DFT results

Crystal, Symmetry, Case, Theory, Result, measured
tungstic oxide (WO₃), #63, +3.6% axial strain in the [001] direction, MACE-MPA-0 (machine-learned potential), volume 14.8 Å³/atom, unstrained WO3 (P21/c): volume 13.22 Å³/atom (diffraction)
CdCoF₄, #65, ferromagnetic (010) planes stacked antiferromagnetically, PBEsol+U, largest spin moment on one atom 2.804 μB, -
HgZn₇SeTe₇, #6, "ε = +2% along [001], all other strain components zero", HSE06@PBE, theoretical smallest direct gap 1.188 eV, -
Ge₃Si, #166, "biaxial ε∥ = +3%, (0001) plane", GGA-PBEsol, volume 23.1 Å³/atom, -
yttrium platinum bismuth (YPtBi), #131, -, GGA-PBEsol, formation energy -0.72 eV/atom, -
CsRbSnI₆, #216, "(111) biaxial strain, ε∥ = +1.5%, ε⊥ = 0", GGA-PBEsol, mean distance to the nearest neighbour 3.142 Å; shortest distance from Sn to its first shell of neighbours 2.874 Å; longest distance from Sn to its first shell of neighbours 2.874 Å, -
calcium dichloride (CaCl₂), #225, -, PBE0@PBE, theoretical band gap 7.18 eV, "CaCl2 (Pnnm): band gap 10.5 eV (single crystal, XPS and quantum yield)"
h-boron nitride, -, -1.6% axial strain in the [1-100] direction, non-SCC DFTB+LJ (tight binding), mean electron effective mass 0.56 m_e, -
SrHfCO, #160, "biaxial ε∥ = -2.4%, (0001) plane", GGA-PBEsol, volume 14.1 Å³/atom, -
TiTaSi₄, #11, "P21/m chemical order, 67% hetero-pairs", PET-OMat-S (machine-learned potential), formation energy -0.44 eV/atom, -
ScBiGa₂O₆, #146, fixed YBiGa₂O₆ cell, GW (G0W0 from PBE), theoretical smallest direct gap 4.222 eV, -
InGaO₃, #155, "[0001], [1-100] shear strain component = +4.5%", HSE06@PBE, theoretical smallest direct gap 3.098 eV, "unstrained InGaO3 (β-Ga2O3 type, C2/m): band gap 3.3 eV (approximate)"
Li₂SbOF₅, #144, -, SevenNet-l3i5+D3(BJ) (machine-learned potential), formation energy -2.50 eV/atom, -
Hf₂CN, #166, -, LAK, density of states within about 0.4 eV of the Fermi level 0.202 states/eV per atom, -
B1 hafnium monocarbide, -, -1% axial strain in the [001] direction, TPSS, "density of states within about 0.2 eV of the Fermi level 0.141 states/eV per atom; energy relative to the unstrained cell 2.129 meV/atom; uniaxial stress, positive in tension -5.275 GPa", -
Mo₃InTe₃, #176, -, PET-OMAD-S (machine-learned potential), lowest optical phonon at the zone centre (negative if imaginary) 36.18 cm⁻¹, -